We ran DFT-HSE06 on the (001) surface of MgHf5Ir6 [Immm] (13.0 Å film) and found that its calculated band gap Eg is 0.0 eV.
We ran DFT-PBEsol on Hg substituting for Cd in BeCdGe2P4 [I-4] (1 in 5) and found that its ΔE_sub is 0.3 eV.
We ran r2SCAN+rVV10 on a Mg substitutional on Na in Na4O5Tc [I4, #79] (1 in 12) (remark: doubtful: the cells may be in different spin or electronic states, so their differences needn't come from the stated change) and found that its average DOS within approximately ±0.4 eV of the Fermi level is 0.416 states/eV per atom.
We ran DFT-PBEsol on the (110) surface of Ti2W [I4/mmm] (9.0 Å film) and found that its WF is 4.7 eV.
When O8Ta2Zn3 [C2/c, #15] is calculated with BEEF-vdW (remark: doubtful: it includes the strain energy of another functional's geometry), the heat of formation is -2.2 eV atom⁻¹.
We ran DFT-PBEsol on a (110) film of Cs2F6TlV (about 13 Å thick, with Cl for the outermost F) and found that its total magnetic moment per atom is 0.2 μ_B/atom.
We ran DFT-r2SCAN on SrLaTi2O6 [Pmn21] and found that its average DOS within approximately ±0.4 eV of the Fermi level is 0.295 states/eV per atom.
We ran DFT (LDA) on a Cd substitutional on Ga (site 1 of 2) in GaInN3Sc [C2/m, #12] (1 in 4) (remark: doubtful: it includes the strain energy of another functional's geometry) and found that its ΔE_sub is 2.8 eV.
When neutral antisite Ta on the Ti sublattice in Si6TaTi2 [C222, #21] (36-atom cell) is calculated with DFT-PBEsol, the average DOS within approximately ±0.4 eV of the Fermi level is 0.291 states/eV per atom.
We ran AK13 on a Pb substitutional on P (site 2 of 4) in P4RuSi4 [P1, #1] (1 in 16) and found that its total spin magnetic moment of the cell is 0.999 μB and its maximum local spin moment is 0.197 μB.
We ran DFT-HSE06 on a neutral vanadium vacancy defect (site 3 of 3) in Al2C3V5 [R-3m, #166] (40-atom cell, from the pure elements) (remark: doubtful: it includes the strain energy of another functional's geometry) and found that its ΔEf is 3.4 eV.
We ran mBJ on a Mn substitutional on Ta in M-O4TaY (1 in 4) and found that its total spin magnetic moment of the cell is 2 μB and its maximum local spin moment is 1.437 μB.
When Hf substituting for Ti in TiNi2Te3 [P21/m] (1 in 4) is calculated with r2SCAN+rVV10, the a-axis lattice constant is 7.359 Å, the b-axis lattice constant is 3.813 Å, the cell parameter along the c axis is 10.17 Å, the average distance from the impurity site to the 10 nearest atoms is 2.839 Å and the change in average atomic volume is 1.367 %.
We ran BEEF-vdW on a neutral Ni vacancy defect (site 1 of 2) in FeNi6Pd [P-6m2, #187] (24-atom cell) (remark: doubtful) and found that its total spin magnetic moment of the cell is 19.87 μB.
We ran DFT-PBEsol on a Pb substitutional on Ge in D019 Fe3Ge [P6_3/mmc, #194] (16.7% Pb) and found that its average DOS within approximately ±0.4 eV of the Fermi level is 0.828 states/eV per atom, its DOS spin polarization near EF is -25.39 %, its total spin magnetic moment of the cell is 37.79 μB and its maximum local spin moment is 2.164 μB.
When Ba2BrClN6 [Pm, #6] is calculated with DFT (LDA) (remark: doubtful: it includes the strain energy of another functional's geometry), the heat of formation is -1.2 eV atom⁻¹.
We ran DFT-r2SCAN on the (010) surface of CsHgFCl2 [P21/m] (4.5 Å film) (remark: doubtful: the cells may differ in a second way, such as a distortion that only some of them made, so their differences needn't come from the stated change) and found that its conduction band minimum below the vacuum level is 2.9 eV.
We ran DFT-PBEsol on HfNb3CN2 [C2] and found that its average DOS within approximately ±0.4 eV of the Fermi level is 0.403 states/eV per atom.
When Bi6GeO14Si [C2, #5] is calculated with DFT-r2SCAN, the ρ_calc is 8.861 g/cm³, the mean NN distance is 2.043 Å, the a-axis lattice constant is 10.45 Å, the b-axis lattice constant is 7.645 Å, the cell parameter along the c axis is 7.409 Å and the β (conventional cell) is 90.30 °.
When Ga7Te10 [R32, #155] is calculated with DFT-PBEsol, the heat of formation is -0.3 eV atom⁻¹. Experiment gives it a formation enthalpy of -0.584 eV per atom (relying on a tabulated enthalpy of Ga₂Te₃, at 298 K, by the electromotive force method).
We ran optB88-vdW on a (10-10)-oriented NSc3Zn surface [R-3c, #167] (3.5 Å film) (remark: doubtful: it includes the strain energy of another functional's geometry) and found that its γ_surf is 1.9 J m-2.
When ScAsS [P4/nmm] is calculated with DFT-r2SCAN, the calculated band gap Eg is 0.0 eV.
When Al6NiRh5 [Immm, #71] is calculated with DFT-r2SCAN (remark: doubtful: the average over energy may be far from the value at the Fermi level itself, and can even change the other way), the average DOS within approximately ±0.4 eV of the Fermi level is 0.380 states/eV per atom.
We ran r2SCAN+D3(BJ) on Sn substituting for Mg in MgYZn4 [P6/mmm] (1 in 6) and found that its ΔE_sub is 0.4 eV.